At the LDA+U level, CaFeTeO6 [P312] (spins up-up-down) (remark: doubtful) shows an energy relative to the parallel start of 3.570 meV per Fe atom. According to PBEsol, Hf9Ta2NbO3 [P-3m1] (-0.75% uniaxial strain along [0001]) has a theoretical band gap of 0.00 eV. According to PBEsol, monoclinic ordered ZrSi1.25Ge0.75 [Cm, no. 8] has a formation energy of -0.72 eV/atom. Measurements on unstrained VPO5 (Pnma) find a volume of 11.87 Å³/atom (diffraction). According to WC, δ-vanadyl phosphate (under uniaxial strain of -1% in the [001] direction) has a volume of 12.4 Å³/atom. At the r2SCAN level, orthorhombic GaAl3P2Sb2 [Amm2, no. 38] (under uniaxial strain of -2% in the [001] direction) shows a volume of 24.4 Å³/atom. According to r2SCAN+D3(BJ), monoclinic silane (SiH4) [C2/c, no. 15] has an electron effective mass of 0.64 m_e. At the revTPSS level, Heusler Ni2CuSn shows a density of states within about 0.2 eV of the Fermi level of 0.540 states/eV per atom and a mean Fermi velocity of 6.224 10⁵ m/s. At the MS0 level, monoclinic Zr2FeSi2 [C2/m, no. 12] (remark: doubtful: it includes the strain energy of another functional's geometry) shows a formation energy of -0.73 eV/atom. At the HSE06 level, Co2CuIn4 [C2/m] (on the lattice of Co2CuAl4) shows a theoretical band gap of 0.00 eV. At the r2SCAN level, SrNbF6 [Fm-3m] (-2.4% uniaxial strain along [110]) shows a density of states within about 0.2 eV of the Fermi level of 1.808 states/eV per atom, an energy relative to the unstrained cell of 0.704 meV/atom and a uniaxial stress, positive in tension of -0.383 GPa. At the r2SCAN level, orthorhombic CaAg2 [Imma, no. 74] (+1% (001) biaxial strain) shows a theoretical band gap of 0.00 eV. At the HSE06 level, orthorhombic Sc4SbTe3 [Fmmm, no. 69] shows a theoretical band gap of 0.00 eV. At the PBEsol level, Os2Fe4GaSn [Amm2] (-1.2% biaxial strain in the (010) plane) shows a theoretical band gap of 0.00 eV. According to r2SCAN+D3(BJ), InGa5Te3Se3 [Cm] (+1% biaxial strain in the (001) plane, other dimensions held) has a hole mass (harmonic mean over directions) of 0.433 m_e, an energy relative to the unstrained cell of 1.135 meV/atom and a mean in-plane stress, positive in tension of 0.721 GPa. Experimentally, InSe (P63/mmc) has a band gap of 1.34 eV (as the energy of the lowest free exciton, at 17 K, by optical absorption, on a single crystal). At the B1WC level, beta-indium monoselenide [P6_3/mmc, no. 194] (at 2 GPa) shows a theoretical band gap of 1.24 eV. Experiment gives unstrained SnTe (Fm-3m) a volume of 31.11 Å³/atom (diffraction). According to vdW-DF-cx, rocksalt tin telluride (under uniaxial strain of +0.5% in the [111] direction) has a volume of 31.5 Å³/atom. At the SCAN+rVV10 level, cubic IrRhZnGa [F-43m, no. 216] shows a formation energy of -0.52 eV/atom. According to SevenNet-l3i5 (machine-learned potential), Zr8Cu2AsP [P4/m] (at 20 GPa) has a volume of 17.1 Å³/atom. According to r2SCAN, La2Pt2In [P4/mbm] has a lowest optical phonon at the zone centre (negative if imaginary) of 37.00 cm⁻¹. According to SevenNet-0 (machine-learned potential), Pt7In3 [C2/m] (-1.6% uniaxial strain along [010]) has an energy relative to the unstrained cell of 0.760 meV/atom and a uniaxial stress, positive in tension of -0.882 GPa. According to PBEsol, tetragonal Pt3PdCo4 [P4mm, no. 99] (non-spin-polarized) has a volume of 12.5 Å³/atom. According to r2SCAN+D3(BJ), rhombohedral BiSb3Te3 [R-3m, no. 166] has a formation energy of -0.13 eV/atom. At the PBEsol level, orthorhombic Pb2ZrSnO6 [Pmm2, no. 25] (remark: doubtful) shows a hole mass (harmonic mean over directions) of 1.016 m_e. According to PBEsol, RuMn [P4/mmm] has a volume of 12.2 Å³/atom.